Simulation summary

Bi1 Na1 Sn2 Te4 in R-3m, no. 166 / r2SCAN+rVV10 (remark: without LO-TO splitting) / maximum zone-center phonon frequency (no LO-TO splitting) 156 cm-1
Be1 Na1 O4 Ta1 in Pnma, no. 62 / PBEsol (remark: without LO-TO splitting) / maximum zone-center phonon frequency (no LO-TO splitting) 1011 cm-1
Bi2 I1 La1 O4 in P4/mmm, no. 123 / r2SCAN+D4 (remark: without LO-TO splitting) / maximum zone-center phonon frequency (no LO-TO splitting) 506 cm-1
As2 F18 Na3 Sb1 in P-3, no. 147 / r²SCAN (remark: without LO-TO splitting) / maximum zone-center phonon frequency (no LO-TO splitting) 742 cm-1
La1 S3 Sc1 in Pnma, no. 62 / r2SCAN+rVV10 (remark: without LO-TO splitting) / maximum zone-center phonon frequency (no LO-TO splitting) 362 cm-1
Be1 F4 Sn1 in P2$_1$, no. 4 / r²SCAN (remark: without LO-TO splitting) / maximum zone-center phonon frequency (no LO-TO splitting) 850 cm-1
Be2 Ga1 Li1 S4 in I-4, no. 82 / r²SCAN (remark: without LO-TO splitting) / maximum zone-center phonon frequency (no LO-TO splitting) 558 cm-1
Al5 Na1 O12 Ti2 in Pbam, no. 55 / r²SCAN (remark: without LO-TO splitting) / maximum zone-center phonon frequency (no LO-TO splitting) 922 cm-1
Br4 O4 Th3 in C2/m, no. 12 / r²SCAN (remark: without LO-TO splitting) / maximum zone-center phonon frequency (no LO-TO splitting) 638 cm-1
rubidium hexafluorohafnate(IV) in Fm-3m, no. 225 / r²SCAN (remark: without LO-TO splitting) / maximum zone-center phonon frequency (no LO-TO splitting) 595 cm-1
lead tetrafluoroberyllate in Pnma, no. 62 / r²SCAN (remark: without LO-TO splitting) / maximum zone-center phonon frequency (no LO-TO splitting) 922 cm-1
ordered RbI$_3$Br$_{0.5}$Cl$_{0.5}$ in P1, no. 1 / r2SCAN+rVV10 (remark: without LO-TO splitting) / maximum zone-center phonon frequency (no LO-TO splitting) 182 cm-1
alpha-Sr3(PO4)2 in R-3m / r2SCAN+rVV10 (remark: without LO-TO splitting) / maximum zone-center phonon frequency (no LO-TO splitting) 1073 cm-1 [expt.: highest zone-centre phonon = 1071 cm⁻¹ (powder, Raman)]
Cl1 S4 Sb3 in P2$_1$/m, no. 11 / r2SCAN+rVV10 (remark: without LO-TO splitting) / maximum zone-center phonon frequency (no LO-TO splitting) 341 cm-1
In3 Li3 Mo2 O12 in R3, no. 146 / r²SCAN (remark: without LO-TO splitting) / maximum zone-center phonon frequency (no LO-TO splitting) 859 cm-1
SrIF in P4/nmm / r²SCAN (remark: without LO-TO splitting) / maximum zone-center phonon frequency (no LO-TO splitting) 297 cm-1